We ran PBEsol+SOC on ZrRe2Pd9 (P4/mmm) (remark: doubtful) and found that its electronic DOS in a window of about ±0.4 eV centered on the Fermi energy is 0.930 states/eV per atom, its largest local spin magnetic moment μ_spin is 0.924 μ_B and its maximum absolute site-resolved orbital moment m_orb is 0.042 μ_B.
We ran PBEsol on HfSi3Se8 (C2/m) and found that its electronic DOS in a window of about ±0.4 eV centered on the Fermi energy is 0.252 states/eV per atom.
We ran PBEsol on ZnRhF6 (R-3) and found that its electronic DOS in a window of about ±0.4 eV centered on the Fermi energy is 0.622 states/eV per atom, its DOS spin polarization near E_F is -56.07 % and its largest local spin magnetic moment μ_spin is 0.653 μ_B.
We ran r2SCAN+D3(BJ) on Ge5S2Se4Te4 (P3m1) and found that its electronic DOS in a window of about ±0.4 eV centered on the Fermi energy is 0.421 states/eV per atom.
We ran rVV10 on NbW2MoS8 (P3m1) and found that its electronic DOS in a window of about ±0.4 eV centered on the Fermi energy is 0.209 states/eV per atom, its Voigt–Reuss–Hill shear modulus is 33.65 GPa, its E_Hill is 84.60 GPa, its elastic constant C11 is 204.2 GPa, its elastic constant C12 is 56.98 GPa and its elastic constant C13 is 12.37 GPa.
When Pt4SSe6Te (P3m1) is calculated with PBEsol, the electronic DOS in a window of about ±0.4 eV centered on the Fermi energy is 0.294 states/eV per atom.
When Pd3TaTeSe7 (Pm) (fixed Pt3TaTeSe7 cell) is calculated with HSE06+D3(BJ), the electronic DOS in a window of about ±0.4 eV centered on the Fermi energy is 0.279 states/eV per atom.
When L12 PuAl3 ((001)-plane biaxial strain: +4.5%, cell clamped out of plane) is calculated with mBEEF, the electronic DOS in a window of about ±0.4 eV centered on the Fermi energy is 1.085 states/eV per atom, the largest local spin magnetic moment μ_spin is 5.470 μ_B, the E_strain is 43.70 meV per atom and the average of the two in-plane principal stresses (tension taken as positive) is 7.568 GPa.
We ran LDA on Sn5S7 (P-3m1) and found that its electronic DOS in a window of about ±0.4 eV centered on the Fermi energy is 0.380 states/eV per atom.
We ran PBEsol on Ni7CuIn4 (P-6m2) and found that its electronic DOS in a window of about ±0.4 eV centered on the Fermi energy is 0.695 states/eV per atom.
When Au2SnSb (P4/mmm) is calculated with r2SCAN (remark: doubtful: the k-mesh, or the interpolation on it, may be too coarse), the electronic DOS in a window of about ±0.4 eV centered on the Fermi energy is 0.424 states/eV per atom and the energy relative to the ordered R-3m structure is 3.564 meV per atom.
When ScPdGa (Pnma) is calculated with WC, the electronic DOS in a window of about ±0.4 eV centered on the Fermi energy is 0.541 states/eV per atom.
When Co5CuIn6 (Cmmm) is calculated with TM, the electronic DOS in a window of about ±0.4 eV centered on the Fermi energy is 0.601 states/eV per atom, the DOS spin polarization near E_F is -15.72 % and the largest local spin magnetic moment μ_spin is 0.834 μ_B.
When AsSe (Cmc21) (at 4.5 GPa) is calculated with HSE06+D3(BJ), the electronic DOS in a window of about ±0.4 eV centered on the Fermi energy is 0.284 states/eV per atom.
We ran PBEsol on Fe2CoPt8 (C2/m) and found that its electronic DOS in a window of about ±0.4 eV centered on the Fermi energy is 0.918 states/eV per atom, its DOS spin polarization near E_F is -16.04 % and its largest local spin magnetic moment μ_spin is 3.047 μ_B.
When PtNiSi2 (Pm) (-0.8% biaxial strain in the (001) plane) is calculated with PBEsol, the electronic DOS in a window of about ±0.4 eV centered on the Fermi energy is 0.290 states/eV per atom, the E_strain is 1.602 meV per atom and the average of the two in-plane principal stresses (tension taken as positive) is -2.365 GPa.
We ran optB86b-vdW on Y2Zn17 (R-3m) and found that its electronic DOS in a window of about ±0.4 eV centered on the Fermi energy is 0.248 states/eV per atom.
We ran MS-PBEl on Ca2RuO4 (Cmce) (at a pressure of 16 GPa) and found that its electronic DOS in a window of about ±0.4 eV centered on the Fermi energy is 0.276 states/eV per atom, its DOS spin polarization near E_F is -8.95 % and its largest local spin magnetic moment μ_spin is 1.250 μ_B. Experimentally, Ca2RuO4 (Pbca) has an ordered moment of 1.3 μB (for Ru, by neutron diffraction, on a powder).
We ran r2SCAN on TaVNi12In2 (I4/mmm) and found that its electronic DOS in a window of about ±0.4 eV centered on the Fermi energy is 0.543 states/eV per atom.
We ran rMS-RPBEl on In2SnGeGa2Se6 (Amm2) and found that its electronic DOS in a window of about ±0.4 eV centered on the Fermi energy is 0.359 states/eV per atom.
We ran LDA on Ir2CoPt (P4mm) (↑↓↑↓ spin order) and found that its electronic DOS in a window of about ±0.4 eV centered on the Fermi energy is 1.369 states/eV per atom and its largest local spin magnetic moment μ_spin is 0.011 μ_B.
We ran LDA on Ca2Sc3O6 (C2/m) and found that its electronic DOS in a window of about ±0.4 eV centered on the Fermi energy is 0.257 states/eV per atom.
We ran OFR2 on CdNi3O4 (Pm-3n) and found that its electronic DOS in a window of about ±0.4 eV centered on the Fermi energy is 0.358 states/eV per atom.
We ran vdW-DF-cx on Sc2IrCrO8 (Cmmm) and found that its electronic DOS in a window of about ±0.4 eV centered on the Fermi energy is 0.465 states/eV per atom, its DOS spin polarization near E_F is 21.19 % and its largest local spin magnetic moment μ_spin is 1.423 μ_B.